First-principles data

DFT-r2SCAN predicts that TiCr2 (space group P6/mmm) (no spin) has a formation energy of 0.54 eV per atom.
r²SCANh predicts that Pb2TiGeO6 (space group P4mm) has a formation energy of -2.04 eV per atom.
DFT-r2SCAN predicts that tetragonal dimagnesium titanate (space group No. 91) has a formation energy of -3.16 eV per atom. Measurements on Mg2TiO4 (Fd-3m) find a formation enthalpy of -2164 kJ/mol (298 K).
DFT-r2SCAN gives tetragonal Ti8CoOs3 (space group No. 123) a formation energy of -0.45 eV per atom.
DFT-HSE06 gives tetragonal RbLa(O2)2 (space group No. 122) a formation energy of -1.82 eV per atom.
DFT-PBE predicts that GdCrF6 (space group Fm-3m) has a formation energy of -3.35 eV per atom.
r²SCAN+rVV10 predicts that orthorhombic TaVO4 (space group No. 30) has a formation energy of -2.98 eV per atom.
DFT-r2SCAN predicts that trigonal CrNi2H2 (space group No. 164) (no spin) has a formation energy of 0.10 eV per atom.
DFT-PBE predicts that orthorhombic HfTiNi2Si2 (space group No. 31) has a formation energy of -0.86 eV per atom.
DFT-PBE gives cubic Cs2NiCl6 (space group No. 225) a formation energy of -1.23 eV per atom.
DFT-r2SCAN predicts that tetragonal TmMg5Ir4 (space group No. 83) has a formation energy of -0.48 eV per atom.
DFT-PBE gives tetragonal Cr2MnP (space group No. 121) a formation energy of -0.33 eV per atom.
r²SCAN+rVV10 gives TlAuI2 (space group I-42m) a formation energy of -0.36 eV per atom.
DFT-r2SCAN gives tetragonal CsAgCl3 (space group No. 139) a formation energy of -1.34 eV per atom.
r²SCAN+rVV10 predicts that HfGeF8 (space group C2/c) has a formation energy of -3.31 eV per atom.
DFT-r2SCAN predicts that hexagonal GdCo2Cu3 (space group No. 191) has a formation energy of 0.02 eV per atom.
DFT-r2SCAN predicts that La2AlGe2 (space group Cmcm) has a formation energy of -0.83 eV per atom.
DFT-r2SCAN predicts that LaNiAl2 (space group Pnma) has a formation energy of -0.47 eV per atom.
r²SCAN+U gives monoclinic Mn3Fe2O2F8 (space group No. 14) a formation energy of -2.59 eV per atom.
DFT-r2SCAN gives tetragonal Ta2ZnGa2Al3 (space group No. 115) a formation energy of -0.26 eV per atom.
DFT-PBE predicts that LaSmAsTe (space group P21/m) has a formation energy of -1.59 eV per atom.
r²SCAN+rVV10 predicts that AgAuF6 (space group I41/acd) has a formation energy of -1.20 eV per atom.
r²SCAN+rVV10 predicts that spinel Li2MnCl4 has a formation energy of -1.91 eV per atom.
DFT-r2SCAN predicts that tetragonal Sr2Cu2CoO2Se2 (space group No. 139) has a formation energy of -1.52 eV per atom.
DFT-r2SCAN gives Ba4Zn3Ga5 (space group P-6m2) a formation energy of -0.42 eV per atom.
DFT-r2SCAN predicts that cubic MnNi6AlH2 (space group No. 225) has a formation energy of -0.26 eV per atom.
DFT-r2SCAN gives orthorhombic uranium monosilicide (space group No. 62) a formation energy of -0.36 eV per atom. As measured, USi (I4/mmm) has a formation enthalpy of -86.39 kJ/mol (298 K, high-temperature oxidative drop calorimetry).
DFT-r2SCAN gives rhombohedral Na5Pu3O12 (space group No. 148) a formation energy of -2.42 eV per atom.
DFT-HSE06 predicts that monoclinic LuHfNS2 (space group No. 14) has a formation energy of -1.96 eV per atom.
r²SCAN+rVV10 gives titanium(IV) oxide(B) a formation energy of -3.37 eV per atom. Measurements on TiO2 (phase not stated) find a formation enthalpy of -944.7 kJ/mol (298 K).
r²SCAN+U+rVV10 gives rhombohedral manganous bromide (space group No. 166) a formation energy of -1.26 eV per atom. When MnBr2 (P-3m1) is measured, the formation enthalpy is -92 kcal/mol (298 K, from Mn(s) and liquid Br2, evaluated from literature data).
r²SCAN+rVV10 predicts that monoclinic potassium hexafluoroyttrate has a formation energy of -3.61 eV per atom.